Relaxed structures from a DFT study of interstitial Ti in MoTe2 (P63/mmc)

They can include metastable forms and reference structures, such as a clean host or a free molecule. Learned potentials proposed many of the starting structures, and made any amorphous part.

A periodic cell (Mo38Te76Ti, charge +2, atomic moments summing to 1.7 μB), relaxed in r2SCAN+rVV10:
115
Lattice="-12.3977 -9.2029 0 -14.1688 6.1353 0 -7.0844 0 -14.1809" pbc="T T T"
Te -26.575 -5.104 -12.422
Te -23.036 -5.093 -12.425
Te -19.479 -5.109 -12.418
Te -15.923 -5.09 -12.425
Te -21.254 -2.054 -12.422
Te -17.706 -2.052 -12.425
Te -28.316 -2.038 -12.425
Te -24.796 -2.04 -12.432
Te -14.162 -2.03 -12.423
Te -10.626 -2.039 -12.416
Te -26.558 1.034 -12.422
Te -23.033 1.007 -12.426
Te -19.477 1 -12.426
Te -15.952 1.027 -12.423
Te -12.42 1.032 -12.423
Te -17.709 4.09 -12.42
Te -17.675 -8.157 -12.35
Te -8.886 1.044 -12.346
Te -21.253 4.053 -12.348
Mo -19.479 -7.125 -10.588
Mo -15.899 -7.131 -10.617
Mo -28.345 -4.081 -10.623
Mo -24.798 -4.078 -10.629
Mo -21.253 -4.099 -10.621
Mo -17.706 -4.096 -10.621
Mo -14.162 -4.075 -10.628
Mo -26.557 -1.019 -10.628
Mo -23.03 -1.027 -10.629
Mo -19.477 -1.033 -10.628
Mo -15.941 -1.02 -10.628
Mo -12.392 -1.011 -10.621
Mo -8.878 -1.035 -10.586
Mo -21.253 2 -10.617
Mo -17.724 2.047 -10.623
Mo -14.181 2.05 -10.627
Mo -24.785 2.054 -10.622
Mo -10.665 2.07 -10.616
Mo -19.456 5.101 -10.591
Te -17.686 -8.165 -8.815
Te -23.036 -5.097 -8.82
Te -19.478 -5.093 -8.804
Te -15.922 -5.095 -8.82
Te -12.393 -5.105 -8.832
Te -28.319 -2.037 -8.822
Te -24.795 -2.041 -8.825
Te -21.255 -2.047 -8.832
Te -17.705 -2.046 -8.828
Te -14.168 -2.033 -8.828
Te -10.639 -2.047 -8.805
Te -23.029 1.009 -8.821
Te -19.48 1.001 -8.82
Te -15.948 1.024 -8.831
Te -12.416 1.033 -8.82
Te -8.874 1.039 -8.813
Te -21.249 4.067 -8.814
Te -17.699 4.083 -8.81
Te -14.171 4.097 -8.831
Te -19.48 -7.166 -5.351
Te -15.952 -7.151 -5.372
Te -12.402 -7.135 -5.367
Te -24.777 -4.107 -5.368
Te -21.236 -4.101 -5.362
Te -17.703 -4.092 -5.351
Te -14.172 -4.069 -5.361
Te -10.622 -4.076 -5.359
Te -23.013 -1.02 -5.376
Te -19.483 -1.035 -5.353
Te -15.946 -1.021 -5.353
Te -8.856 -1.026 -5.356
Te -5.332 -1.032 -5.36
Te -17.729 2.027 -5.36
Te -14.173 2.026 -5.377
Te -10.616 2.029 -5.361
Te -15.965 5.097 -5.366
Te -12.396 -1.021 -5.349
Te -21.258 2.037 -5.349
Mo -14.196 -8.169 -3.59
Mo -22.986 -5.138 -3.565
Mo -19.47 -5.118 -3.555
Mo -15.928 -5.115 -3.558
Mo -12.398 -5.068 -3.564
Mo -8.866 -5.121 -3.559
Mo -21.26 -2.057 -3.561
Mo -24.773 -2.033 -3.595
Mo -17.711 -2.048 -3.553
Mo -14.174 -2.035 -3.553
Mo -10.621 -2.041 -3.552
Mo -7.095 -2.049 -3.553
Mo -19.489 1.007 -3.554
Mo -15.945 1.028 -3.559
Mo -12.399 1.031 -3.56
Mo -8.854 1.011 -3.553
Mo -5.307 1.013 -3.559
Mo -17.753 4.063 -3.564
Mo -14.172 4.058 -3.593
Te -15.942 -7.158 -1.761
Te -12.398 -7.12 -1.833
Te -24.765 -4.112 -1.835
Te -21.231 -4.1 -1.758
Te -17.699 -4.095 -1.758
Te -14.174 -4.068 -1.755
Te -10.619 -4.074 -1.755
Te -7.093 -4.102 -1.759
Te -23.025 -1.029 -1.765
Te -19.489 -1.038 -1.758
Te -15.946 -1.016 -1.756
Te -12.398 -1.014 -1.758
Te -5.335 -1.03 -1.756
Te -17.728 2.022 -1.756
Te -14.172 2.042 -1.762
Te -10.616 2.026 -1.757
Te -7.077 2.036 -1.76
Te -15.977 5.089 -1.831
Te -8.856 -1.028 -1.749
Ti 0 0 0

A periodic cell (Mo38Te76Ti, charge -1, atomic moments summing to 0.9 μB), relaxed in r2SCAN+rVV10:
115
Lattice="-12.3977 -9.2029 0 -14.1688 6.1353 0 -7.0844 0 -14.1809" pbc="T T T"
Te -17.707 -8.182 -12.443
Te -26.573 -5.116 -12.427
Te -23.038 -5.117 -12.434
Te -19.488 -5.111 -12.45
Te -15.931 -5.115 -12.431
Te -14.162 -2.05 -12.425
Te -10.626 -2.051 -12.421
Te -28.334 -2.047 -12.428
Te -24.807 -2.04 -12.421
Te -21.26 -2.037 -12.44
Te -17.711 -2.041 -12.443
Te -26.567 1.025 -12.417
Te -23.03 1.028 -12.425
Te -19.484 1.019 -12.445
Te -15.936 1.026 -12.432
Te -12.393 1.019 -12.435
Te -8.857 1.018 -12.436
Te -21.25 4.085 -12.429
Te -17.71 4.088 -12.436
Mo -17.715 -4.09 -10.651
Mo -19.478 -7.158 -10.649
Mo -15.941 -7.161 -10.637
Mo -28.339 -4.093 -10.631
Mo -24.8 -4.09 -10.633
Mo -21.261 -4.089 -10.649
Mo -14.17 -4.089 -10.622
Mo -26.571 -1.021 -10.619
Mo -23.028 -1.022 -10.635
Mo -19.485 -1.022 -10.644
Mo -15.939 -1.022 -10.64
Mo -12.393 -1.021 -10.631
Mo -8.851 -1.024 -10.633
Mo -24.794 2.045 -10.617
Mo -21.248 2.039 -10.636
Mo -17.714 2.042 -10.642
Mo -14.161 2.04 -10.634
Mo -10.628 2.043 -10.635
Mo -19.478 5.116 -10.64
Te -19.49 -5.112 -8.857
Te -17.718 -2.045 -8.853
Te -17.711 -8.178 -8.841
Te -23.025 -5.112 -8.841
Te -15.955 -5.115 -8.843
Te -12.402 -5.109 -8.818
Te -28.345 -2.048 -8.831
Te -24.795 -2.047 -8.831
Te -21.255 -2.048 -8.845
Te -14.171 -2.036 -8.834
Te -10.623 -2.039 -8.827
Te -23.015 1.018 -8.833
Te -19.48 1.017 -8.841
Te -15.941 1.025 -8.845
Te -12.393 1.018 -8.829
Te -8.848 1.028 -8.846
Te -21.244 4.087 -8.842
Te -17.717 4.085 -8.844
Te -14.167 4.083 -8.839
Te -17.847 -3.97 -5.435
Te -14.325 -3.963 -5.386
Te -10.407 -4.022 -5.412
Te -22.987 -0.992 -5.361
Te -5.193 -0.965 -5.351
Te -16.034 -0.94 -5.416
Te -8.642 -0.913 -5.43
Te -15.861 4.959 -5.442
Te -19.394 -7.095 -5.341
Te -15.79 -7.097 -5.259
Te -24.762 -4.155 -5.336
Te -21.277 -4.073 -5.332
Te -26.462 -1.092 -5.317
Te -19.509 -0.958 -5.34
Te -14.095 1.97 -5.342
Te -10.557 2.006 -5.347
Te -21.166 2.118 -5.344
Te -17.669 2.074 -5.343
Te -12.302 -1.124 -5.243
Mo -14.009 -8.541 -3.545
Mo -13.847 -5.931 -3.544
Mo -23 -5.169 -3.544
Mo -8.701 -5.111 -3.545
Mo -19.472 -5.049 -3.545
Mo -16.221 -4.852 -3.545
Ti -12.268 -3.539 -3.544
Mo -24.654 -2.115 -3.544
Mo -21.255 -2.011 -3.544
Mo -17.756 -1.988 -3.544
Mo -6.959 -1.951 -3.546
Mo -14.406 -1.896 -3.545
Mo -10.202 -1.926 -3.545
Mo -15.921 1.029 -3.545
Mo -12.315 0.988 -3.545
Mo -19.435 1.085 -3.545
Mo -8.735 1.053 -3.545
Mo -5.239 1.063 -3.545
Mo -14.158 4.006 -3.544
Mo -17.617 4.113 -3.545
Te -12.292 -7.229 -1.771
Te -15.789 -7.095 -1.83
Te -24.761 -4.155 -1.751
Te -21.275 -4.072 -1.756
Te -12.301 -1.124 -1.847
Te -17.847 -3.97 -1.654
Te -14.324 -3.962 -1.702
Te -10.407 -4.02 -1.678
Te -6.996 -4.017 -1.748
Te -22.987 -0.99 -1.728
Te -19.508 -0.957 -1.749
Te -5.192 -0.965 -1.739
Te -16.033 -0.94 -1.673
Te -8.64 -0.915 -1.659
Te -14.094 1.969 -1.746
Te -10.556 2.005 -1.743
Te -17.668 2.074 -1.748
Te -6.996 2.107 -1.749
Te -15.862 4.96 -1.645

A periodic cell (Mo38Te76Ti, charge +1, atomic moments summing to 2.5 μB), relaxed in r2SCAN+rVV10:
115
Lattice="-12.3977 -9.2029 0 -14.1688 6.1353 0 -7.0844 0 -14.1809" pbc="T T T"
Te -26.575 -5.105 -12.417
Te -23.028 -5.105 -12.42
Te -19.482 -5.123 -12.41
Te -15.934 -5.102 -12.421
Te -17.709 -2.053 -12.425
Te -28.331 -2.042 -12.417
Te -24.795 -2.039 -12.433
Te -21.253 -2.049 -12.42
Te -14.158 -2.033 -12.423
Te -10.614 -2.033 -12.406
Te -26.559 1.034 -12.419
Te -23.028 1.024 -12.421
Te -19.482 1.019 -12.421
Te -15.951 1.03 -12.422
Te -12.405 1.028 -12.418
Te -17.722 4.1 -12.404
Te -17.712 -8.178 -12.307
Te -8.852 1.024 -12.309
Te -21.252 4.095 -12.305
Mo -15.908 -7.134 -10.605
Mo -28.347 -4.087 -10.612
Mo -24.792 -4.078 -10.629
Mo -21.248 -4.095 -10.618
Mo -17.714 -4.095 -10.618
Mo -14.168 -4.078 -10.627
Mo -26.559 -1.022 -10.628
Mo -23.032 -1.019 -10.63
Mo -19.476 -1.023 -10.629
Mo -15.94 -1.021 -10.632
Mo -12.389 -1.017 -10.615
Mo -21.253 2.011 -10.606
Mo -14.173 2.046 -10.626
Mo -24.79 2.058 -10.615
Mo -17.718 2.052 -10.616
Mo -10.657 2.066 -10.606
Mo -19.482 -7.109 -10.543
Mo -8.891 -1.041 -10.54
Mo -19.443 5.093 -10.541
Te -17.686 -8.161 -8.783
Te -23.033 -5.095 -8.818
Te -19.481 -5.068 -8.783
Te -15.928 -5.092 -8.818
Te -12.399 -5.108 -8.833
Te -10.661 -2.06 -8.78
Te -28.32 -2.037 -8.817
Te -24.793 -2.039 -8.828
Te -21.255 -2.037 -8.836
Te -17.706 -2.041 -8.831
Te -14.173 -2.036 -8.829
Te -23.031 1.012 -8.817
Te -19.477 1.006 -8.816
Te -15.942 1.019 -8.833
Te -12.413 1.029 -8.815
Te -8.88 1.041 -8.78
Te -21.252 4.063 -8.778
Te -17.677 4.07 -8.779
Te -14.163 4.095 -8.831
Te -15.974 -7.138 -5.401
Te -12.399 -7.13 -5.402
Te -24.771 -4.109 -5.401
Te -21.238 -4.097 -5.366
Te -14.174 -4.074 -5.365
Te -10.62 -4.08 -5.364
Te -22.99 -1.008 -5.401
Te -19.478 -1.032 -5.352
Te -15.944 -1.027 -5.35
Te -8.858 -1.028 -5.352
Te -5.331 -1.031 -5.364
Te -17.723 2.024 -5.363
Te -14.17 2 -5.398
Te -10.618 2.027 -5.363
Te -15.965 5.094 -5.398
Te -19.488 -7.163 -5.35
Te -17.709 -4.087 -5.348
Te -12.396 -1.03 -5.345
Te -21.252 2.04 -5.349
Mo -14.208 -8.161 -3.64
Mo -22.994 -5.133 -3.574
Mo -19.478 -5.113 -3.556
Mo -15.933 -5.12 -3.565
Mo -12.398 -5.079 -3.575
Mo -8.861 -5.125 -3.566
Mo -21.261 -2.051 -3.566
Mo -24.759 -2.026 -3.641
Mo -14.175 -2.044 -3.552
Mo -10.619 -2.049 -3.551
Mo -7.092 -2.046 -3.553
Mo -19.483 1.01 -3.554
Mo -15.937 1.027 -3.563
Mo -12.403 1.028 -3.563
Mo -8.859 1.01 -3.552
Mo -5.304 1.019 -3.568
Mo -14.169 4.042 -3.638
Mo -17.743 4.066 -3.576
Mo -17.711 -2.047 -3.549
Te -12.399 -7.162 -1.876
Te -24.799 -4.091 -1.872
Te -15.939 5.111 -1.874
Te -15.929 -7.168 -1.777
Te -21.245 -4.096 -1.763
Te -17.7 -4.098 -1.759
Te -14.169 -4.086 -1.76
Te -10.623 -4.092 -1.76
Te -7.092 -4.102 -1.762
Te -23.037 -1.034 -1.775
Te -19.493 -1.034 -1.758
Te -15.942 -1.014 -1.756
Te -12.398 -1.018 -1.761
Te -5.32 -1.027 -1.764
Te -17.717 2.034 -1.76
Te -10.622 2.037 -1.761
Te -7.076 2.037 -1.765
Te -14.168 2.055 -1.771
Te -8.856 -1.029 -1.747
Ti 0 0 0

A periodic cell (Mo38Te76Ti, charge +4), relaxed in r2SCAN+rVV10:
115
Lattice="-12.3977 -9.2029 0 -14.1688 6.1353 0 -7.0844 0 -14.1809" pbc="T T T"
Ti -7.087 -0.007 -13.873
Te -17.572 -8.094 -12.461
Te -19.481 -5.059 -12.474
Te -10.673 -2.069 -12.477
Te -19.462 0.953 -12.453
Te -12.471 1.034 -12.452
Te -8.994 1.108 -12.459
Te -21.256 3.923 -12.458
Te -17.669 4.064 -12.476
Te -26.572 -5.104 -12.432
Te -23.069 -5.059 -12.448
Te -15.894 -5.054 -12.45
Te -21.26 -2.053 -12.427
Te -28.271 -2.034 -12.45
Te -24.797 -2.044 -12.43
Te -17.698 -2.049 -12.432
Te -14.174 -2.029 -12.433
Te -26.559 1.025 -12.428
Te -23.052 0.954 -12.449
Te -15.954 1.014 -12.433
Mo -19.48 -7.137 -10.732
Mo -15.874 -7.117 -10.665
Mo -8.87 -1.03 -10.735
Mo -21.255 1.963 -10.663
Mo -17.735 2.043 -10.651
Mo -10.698 2.084 -10.665
Mo -19.471 5.106 -10.738
Mo -28.351 -4.074 -10.65
Mo -24.81 -4.077 -10.625
Mo -21.262 -4.112 -10.647
Mo -17.7 -4.104 -10.647
Mo -14.152 -4.069 -10.63
Mo -26.55 -1.019 -10.624
Mo -23.033 -1.042 -10.622
Mo -19.476 -1.047 -10.63
Mo -15.941 -1.021 -10.627
Mo -12.391 -1.004 -10.65
Mo -24.774 2.049 -10.648
Mo -14.194 2.053 -10.632
Te -17.711 -8.18 -8.929
Te -19.479 -5.149 -8.87
Te -10.594 -2.022 -8.874
Te -8.856 1.024 -8.931
Te -21.254 4.089 -8.93
Te -17.747 4.107 -8.877
Te -23.039 -5.112 -8.832
Te -15.922 -5.103 -8.834
Te -12.378 -5.095 -8.834
Te -21.251 -2.073 -8.832
Te -17.706 -2.065 -8.831
Te -28.334 -2.036 -8.833
Te -24.799 -2.046 -8.81
Te -14.154 -2.025 -8.831
Te -23.021 1.012 -8.829
Te -19.486 1.003 -8.834
Te -15.966 1.031 -8.834
Te -12.412 1.034 -8.836
Te -14.194 4.101 -8.834
Te -19.478 -7.17 -5.329
Te -15.944 -7.16 -5.339
Te -12.399 -7.15 -5.317
Te -24.786 -4.1 -5.314
Te -21.253 -4.109 -5.321
Te -17.705 -4.097 -5.334
Te -14.154 -4.084 -5.326
Te -10.636 -4.087 -5.323
Te -23.021 -1.026 -5.338
Te -19.486 -1.031 -5.336
Te -15.939 -1.02 -5.336
Te -12.389 -1.016 -5.329
Te -8.85 -1.023 -5.336
Te -5.311 -1.035 -5.325
Te -21.262 2.043 -5.333
Te -14.169 2.04 -5.34
Te -10.614 2.048 -5.321
Te -17.723 2.051 -5.326
Te -15.951 5.106 -5.319
Mo -14.185 -8.174 -3.534
Mo -23.014 -5.122 -3.504
Mo -19.472 -5.124 -3.529
Mo -15.927 -5.118 -3.536
Mo -12.397 -5.104 -3.51
Mo -8.865 -5.121 -3.532
Mo -21.26 -2.055 -3.533
Mo -24.781 -2.037 -3.535
Mo -17.71 -2.048 -3.54
Mo -14.167 -2.035 -3.533
Mo -10.619 -2.038 -3.529
Mo -7.089 -2.049 -3.529
Mo -19.492 1.014 -3.535
Mo -15.943 1.03 -3.536
Mo -12.396 1.034 -3.531
Mo -8.849 1.013 -3.525
Mo -5.304 1.012 -3.53
Mo -17.721 4.084 -3.51
Mo -14.173 4.069 -3.535
Te -15.949 -7.151 -1.735
Te -12.397 -7.186 -1.732
Te -24.823 -4.078 -1.735
Te -21.228 -4.095 -1.731
Te -17.699 -4.09 -1.742
Te -14.175 -4.069 -1.733
Te -10.616 -4.075 -1.732
Te -7.09 -4.097 -1.737
Te -23.011 -1.02 -1.732
Te -19.479 -1.033 -1.742
Te -15.946 -1.02 -1.742
Te -12.394 -1.018 -1.737
Te -8.851 -1.028 -1.728
Te -5.331 -1.027 -1.729
Te -17.726 2.023 -1.735
Te -14.173 2.03 -1.734
Te -10.615 2.025 -1.728
Te -7.076 2.036 -1.733
Te -15.916 5.123 -1.731

A periodic cell (Mo38Te76Ti, charge +2, atomic moments summing to 1.8 μB), relaxed in r2SCAN+rVV10:
115
Lattice="-12.3977 -9.2029 0 -14.1688 6.1353 0 -7.0844 0 -14.1809" pbc="T T T"
Te -26.575 -5.104 -12.422
Te -23.036 -5.093 -12.425
Te -19.479 -5.109 -12.418
Te -15.923 -5.09 -12.425
Te -21.254 -2.054 -12.422
Te -17.706 -2.052 -12.425
Te -28.316 -2.038 -12.425
Te -24.796 -2.04 -12.432
Te -14.162 -2.03 -12.423
Te -10.626 -2.039 -12.416
Te -26.558 1.034 -12.422
Te -23.033 1.007 -12.426
Te -19.477 1 -12.426
Te -15.952 1.027 -12.423
Te -12.42 1.032 -12.423
Te -17.709 4.09 -12.42
Te -17.675 -8.157 -12.35
Te -8.886 1.044 -12.346
Te -21.253 4.053 -12.348
Mo -19.479 -7.125 -10.588
Mo -15.899 -7.131 -10.617
Mo -28.345 -4.081 -10.623
Mo -24.798 -4.078 -10.629
Mo -21.253 -4.099 -10.621
Mo -17.706 -4.096 -10.621
Mo -14.162 -4.075 -10.628
Mo -26.557 -1.019 -10.628
Mo -23.03 -1.027 -10.629
Mo -19.477 -1.033 -10.628
Mo -15.941 -1.02 -10.628
Mo -12.392 -1.011 -10.621
Mo -8.878 -1.035 -10.586
Mo -21.253 2 -10.617
Mo -17.724 2.047 -10.623
Mo -14.181 2.05 -10.627
Mo -24.785 2.054 -10.622
Mo -10.665 2.07 -10.616
Mo -19.456 5.101 -10.591
Te -17.686 -8.165 -8.815
Te -23.036 -5.097 -8.82
Te -19.478 -5.093 -8.804
Te -15.922 -5.095 -8.82
Te -12.393 -5.105 -8.832
Te -28.319 -2.037 -8.822
Te -24.795 -2.041 -8.825
Te -21.255 -2.047 -8.832
Te -17.705 -2.046 -8.828
Te -14.168 -2.033 -8.828
Te -10.639 -2.047 -8.805
Te -23.029 1.009 -8.821
Te -19.48 1.001 -8.82
Te -15.948 1.024 -8.831
Te -12.416 1.033 -8.82
Te -8.874 1.039 -8.813
Te -21.249 4.067 -8.814
Te -17.699 4.083 -8.81
Te -14.171 4.097 -8.831
Te -19.48 -7.166 -5.351
Te -15.952 -7.151 -5.372
Te -12.402 -7.135 -5.367
Te -24.777 -4.107 -5.368
Te -21.236 -4.101 -5.362
Te -17.703 -4.092 -5.351
Te -14.172 -4.069 -5.361
Te -10.622 -4.076 -5.359
Te -23.013 -1.02 -5.376
Te -19.483 -1.035 -5.353
Te -15.946 -1.021 -5.353
Te -8.856 -1.026 -5.356
Te -5.332 -1.032 -5.36
Te -17.729 2.027 -5.36
Te -14.173 2.026 -5.377
Te -10.616 2.029 -5.361
Te -15.965 5.097 -5.366
Te -12.396 -1.021 -5.349
Te -21.258 2.037 -5.349
Mo -14.196 -8.169 -3.59
Mo -22.986 -5.138 -3.565
Mo -19.47 -5.118 -3.555
Mo -15.928 -5.115 -3.558
Mo -12.398 -5.068 -3.564
Mo -8.866 -5.121 -3.559
Mo -21.26 -2.057 -3.561
Mo -24.773 -2.033 -3.595
Mo -17.711 -2.048 -3.553
Mo -14.174 -2.035 -3.553
Mo -10.621 -2.041 -3.552
Mo -7.095 -2.049 -3.553
Mo -19.489 1.007 -3.554
Mo -15.945 1.028 -3.559
Mo -12.399 1.031 -3.56
Mo -8.854 1.011 -3.553
Mo -5.307 1.013 -3.559
Mo -17.753 4.063 -3.564
Mo -14.172 4.058 -3.593
Te -15.942 -7.158 -1.761
Te -12.398 -7.12 -1.833
Te -24.765 -4.112 -1.835
Te -21.231 -4.1 -1.758
Te -17.699 -4.095 -1.758
Te -14.174 -4.068 -1.755
Te -10.619 -4.074 -1.755
Te -7.093 -4.102 -1.759
Te -23.025 -1.029 -1.765
Te -19.489 -1.038 -1.758
Te -15.946 -1.016 -1.756
Te -12.398 -1.014 -1.758
Te -5.335 -1.03 -1.756
Te -17.728 2.022 -1.756
Te -14.172 2.042 -1.762
Te -10.616 2.026 -1.757
Te -7.077 2.036 -1.76
Te -15.977 5.089 -1.831
Te -8.856 -1.028 -1.749
Ti 0 0 0

A periodic cell (Mo38Te76Ti), relaxed in r2SCAN+rVV10:
115
Lattice="-12.3977 -9.2029 0 -14.1688 6.1353 0 -7.0844 0 -14.1809" pbc="T T T"
Te -19.482 -4.941 -12.557
Te -10.77 -2.131 -12.56
Te -17.559 4.009 -12.557
Te -24.793 -2.045 -12.454
Te -17.663 -8.151 -12.401
Te -26.512 -5.124 -12.427
Te -23.003 -5.09 -12.436
Te -15.951 -5.097 -12.434
Te -28.321 -2.072 -12.432
Te -14.195 -2.057 -12.44
Te -21.268 -1.997 -12.426
Te -17.704 -2.015 -12.439
Te -26.597 0.986 -12.425
Te -23.055 1.027 -12.435
Te -19.462 1.028 -12.438
Te -15.916 1.007 -12.44
Te -12.401 1 -12.435
Te -8.895 1.051 -12.406
Te -21.251 4.04 -12.404
Mo -15.878 -7.126 -10.635
Mo -19.476 -6.744 -10.637
Mo -28.303 -4.141 -10.638
Mo -24.757 -4.068 -10.639
Mo -17.735 -4.052 -10.636
Mo -14.19 -4.089 -10.637
Mo -21.223 -4.044 -10.638
Mo -9.214 -1.229 -10.637
Mo -26.557 -1.064 -10.637
Mo -12.414 -1.069 -10.637
Mo -23.062 -1.004 -10.638
Mo -19.466 -0.999 -10.639
Mo -15.936 -1.02 -10.638
Ti -7.082 -0.003 -10.638
Mo -24.846 2.049 -10.637
Mo -21.255 1.977 -10.638
Mo -14.154 2.026 -10.638
Mo -17.666 2.05 -10.638
Mo -10.68 2.08 -10.638
Mo -19.115 4.915 -10.637
Te -17.664 -8.153 -8.87
Te -8.896 1.051 -8.872
Te -21.25 4.04 -8.873
Te -12.427 -5.151 -8.849
Te -23.005 -5.089 -8.841
Te -15.951 -5.096 -8.837
Te -28.321 -2.073 -8.841
Te -14.195 -2.056 -8.835
Te -24.792 -2.046 -8.822
Te -21.266 -1.997 -8.85
Te -17.703 -2.013 -8.838
Te -23.053 1.025 -8.841
Te -19.462 1.026 -8.839
Te -15.915 1.008 -8.836
Te -12.401 1 -8.84
Te -14.114 4.079 -8.85
Te -19.483 -4.941 -8.716
Te -10.77 -2.131 -8.714
Te -17.557 4.007 -8.719
Te -19.481 -7.156 -5.354
Te -8.855 -1.023 -5.355
Te -5.311 -1.023 -5.35
Te -21.255 2.039 -5.35
Te -15.933 -7.156 -5.346
Te -12.399 -7.159 -5.335
Te -24.795 -4.09 -5.335
Te -21.26 -4.085 -5.338
Te -17.704 -4.084 -5.34
Te -14.168 -4.089 -5.341
Te -10.63 -4.099 -5.339
Te -23.027 -1.024 -5.341
Te -19.482 -1.023 -5.344
Te -15.94 -1.021 -5.341
Te -12.404 -1.02 -5.341
Te -17.709 2.04 -5.338
Te -14.168 2.049 -5.341
Te -10.63 2.049 -5.347
Te -15.933 5.115 -5.332
Mo -19.481 -5.112 -3.554
Mo -10.628 -2.044 -3.555
Mo -7.087 -2.048 -3.557
Mo -8.854 1.023 -3.557
Mo -5.312 1.026 -3.555
Mo -14.171 -8.178 -3.538
Mo -23.025 -5.113 -3.54
Mo -15.939 -5.113 -3.545
Mo -12.4 -5.113 -3.538
Mo -8.854 -5.115 -3.546
Mo -24.795 -2.044 -3.539
Mo -21.254 -2.041 -3.544
Mo -17.712 -2.041 -3.542
Mo -14.172 -2.044 -3.544
Mo -19.486 1.02 -3.548
Mo -15.936 1.022 -3.544
Mo -12.399 1.024 -3.546
Mo -17.711 4.09 -3.546
Mo -14.167 4.088 -3.536
Te -21.245 -4.088 -1.753
Te -17.711 -4.091 -1.751
Te -10.62 -4.085 -1.754
Te -7.083 -4.089 -1.752
Te -12.395 -1.023 -1.751
Te -8.854 -1.022 -1.76
Te -5.32 -1.019 -1.762
Te -17.712 2.04 -1.754
Te -10.622 2.037 -1.754
Te -7.083 2.045 -1.757
Te -15.946 -7.156 -1.747
Te -12.397 -7.158 -1.74
Te -24.794 -4.09 -1.74
Te -14.173 -4.086 -1.748
Te -23.023 -1.021 -1.743
Te -19.483 -1.02 -1.747
Te -15.94 -1.02 -1.745
Te -14.167 2.042 -1.742
Te -15.941 5.112 -1.742

A periodic cell (Mo38Te76Ti, charge -2), relaxed in r2SCAN+rVV10:
115
Lattice="-12.3977 -9.2029 0 -14.1688 6.1353 0 -7.0844 0 -14.1809" pbc="T T T"
Te -19.488 -5.111 -12.455
Te -17.704 -8.181 -12.445
Te -26.573 -5.115 -12.429
Te -23.039 -5.116 -12.438
Te -15.93 -5.114 -12.432
Te -14.161 -2.05 -12.425
Te -10.626 -2.053 -12.422
Te -28.331 -2.046 -12.427
Te -24.807 -2.038 -12.422
Te -21.26 -2.035 -12.442
Te -17.708 -2.041 -12.445
Te -26.567 1.024 -12.415
Te -23.032 1.027 -12.425
Te -19.484 1.019 -12.445
Te -15.936 1.026 -12.433
Te -12.394 1.019 -12.436
Te -8.856 1.017 -12.441
Te -21.25 4.084 -12.431
Te -17.709 4.089 -12.437
Mo -19.478 -7.157 -10.653
Mo -21.261 -4.089 -10.652
Mo -17.716 -4.089 -10.652
Mo -15.94 -7.161 -10.636
Mo -28.34 -4.094 -10.63
Mo -24.8 -4.09 -10.634
Mo -14.171 -4.089 -10.621
Mo -26.571 -1.021 -10.616
Mo -23.027 -1.022 -10.634
Mo -19.484 -1.022 -10.644
Mo -15.939 -1.021 -10.64
Mo -12.393 -1.02 -10.63
Mo -8.852 -1.025 -10.634
Mo -24.796 2.046 -10.615
Mo -21.249 2.039 -10.636
Mo -17.715 2.042 -10.641
Mo -14.162 2.041 -10.635
Mo -10.627 2.043 -10.638
Mo -19.479 5.117 -10.641
Te -19.49 -5.112 -8.858
Te -17.717 -2.045 -8.851
Te -17.714 -8.176 -8.842
Te -23.023 -5.113 -8.842
Te -15.958 -5.114 -8.842
Te -12.404 -5.109 -8.814
Te -28.344 -2.049 -8.828
Te -24.794 -2.048 -8.828
Te -21.253 -2.05 -8.844
Te -14.171 -2.035 -8.832
Te -10.621 -2.038 -8.825
Te -23.015 1.018 -8.829
Te -19.48 1.016 -8.839
Te -15.941 1.024 -8.842
Te -12.391 1.02 -8.83
Te -8.847 1.029 -8.847
Te -21.244 4.088 -8.841
Te -17.718 4.085 -8.842
Te -14.166 4.083 -8.837
Te -10.43 -4.051 -5.394
Te -17.875 -3.971 -5.44
Te -14.366 -3.966 -5.381
Te -22.972 -1.001 -5.369
Te -5.187 -0.966 -5.354
Te -16.043 -0.945 -5.416
Te -8.649 -0.931 -5.432
Te -15.854 4.966 -5.445
Te -19.391 -7.101 -5.33
Te -15.79 -7.104 -5.265
Te -24.775 -4.156 -5.337
Te -21.293 -4.078 -5.335
Te -26.437 -1.058 -5.28
Te -19.512 -0.956 -5.34
Te -14.102 1.957 -5.344
Te -10.566 1.996 -5.347
Te -21.168 2.117 -5.342
Te -17.671 2.075 -5.344
Te -12.305 -1.141 -5.239
Mo -13.995 -8.542 -3.546
Mo -13.889 -5.933 -3.546
Mo -23.014 -5.178 -3.545
Mo -8.696 -5.128 -3.545
Mo -19.495 -5.042 -3.545
Mo -16.26 -4.869 -3.545
Ti -12.318 -3.563 -3.544
Mo -24.616 -2.118 -3.545
Mo -21.252 -2.016 -3.544
Mo -17.77 -1.996 -3.544
Mo -14.406 -1.895 -3.544
Mo -10.207 -1.945 -3.545
Mo -6.959 -1.948 -3.545
Mo -15.927 1.025 -3.544
Mo -12.323 0.979 -3.545
Mo -8.746 1.04 -3.546
Mo -5.23 1.049 -3.544
Mo -19.434 1.086 -3.544
Mo -14.168 3.985 -3.544
Mo -17.614 4.113 -3.545
Te -12.303 -1.14 -1.85
Te -12.269 -7.193 -1.812
Te -15.787 -7.104 -1.825
Te -24.774 -4.156 -1.753
Te -21.293 -4.079 -1.755
Te -6.996 2.103 -1.76
Te -14.366 -3.967 -1.709
Te -10.43 -4.05 -1.695
Te -7 -4.018 -1.748
Te -22.973 -1 -1.72
Te -19.513 -0.956 -1.748
Te -5.188 -0.967 -1.737
Te -16.043 -0.944 -1.671
Te -8.649 -0.931 -1.66
Te -14.102 1.957 -1.744
Te -10.564 1.995 -1.744
Te -17.671 2.077 -1.745
Te -17.874 -3.97 -1.65
Te -15.855 4.968 -1.644
